First-principles data

[DFT-PBE] Ba2CaTeO6 (Fm-3m), at 12 GPa: static permittivity = 15
[DFT-PBEsol] w-boron nitride, (10-10) biaxial strain, ε = -0.8%: static permittivity = 7; vs observed: unstrained BN (phase not stated): static permittivity = 4.2 (ceramic, at 60 Hz)
[PBE+D3(BJ)] Al2AsP (P-4m2), +3% uniaxial strain along [001], other dimensions held: static permittivity = 11
[DFT-PBEsol] GaAl7P8 (Pm, monoclinic): static permittivity = 11
[DFT-PBE] GaAl3N2P2 (Pm) (remark: doubtful): static permittivity = 12
[PBEsol+D4] rock-salt CaO (Fm-3m), +1% biaxial strain in the (001) plane: static permittivity = 16; vs observed: unstrained CaO (NaCl type, Fm-3m): static permittivity = 11.8
[DFT-PBEsol] B5P3As2 (R3m), +3% uniaxial strain along [0001], other dimensions held: static permittivity = 10
[DFT-PBEsol] strontium hafnate (P4/mbm, tetragonal): static permittivity = 65; vs observed: SrHfO3 (orthorhombic perovskite, Pnma): static permittivity = 26.2 (300 K, parallel-plate capacitance)
[PBE+D3(BJ)] ZrSSe (P3m1, trigonal), using the SnSSe cell parameters (remark: doubtful): static permittivity = 42
[DFT-PBEsol] GaAlP2 (P3m1, trigonal), under uniaxial strain of -1% in the [11-20] direction: static permittivity = 12
[DFT-PBEsol] HZO (P-4m2, tetragonal): static permittivity = 55; vs observed: Hf0.5Zr0.5O2 (alloy): static permittivity = 61 (10 nm film, 1 kHz, zero bias, oxygen-deficient (0.1 s ozone dose), mixed orthorhombic/tetragonal, small-signal capacitance)
[DFT (LDA)] hafnium dioxide (P42/nmc, tetragonal), under 8 GPa: static permittivity = 35; vs observed: HfO2 (phase not stated) at ambient pressure: static permittivity = 25 (bulk value)